{"compound": "orthorhombic NdGaO3", "method": "r2SCAN", "remark": "4f levels left out", "band gap pressure coefficient [meV/GPa]": 66.2, "theoretical slope of Eg versus the natural logarithm of volume [eV]": -12.3, "theoretical slope of the minimum direct gap vs. ln(V/V0) [eV]": -10.9, "bulk modulus [GPa]": 185, "experiment": "bulk modulus = 190 GPa (77 K, ultrasonic elastic constants)"}
{"compound": "Ba3Pd2Sn3", "space_group": "Cmcm", "method": "r2SCAN", "cell volume per atom [Å³ per atom]": 31}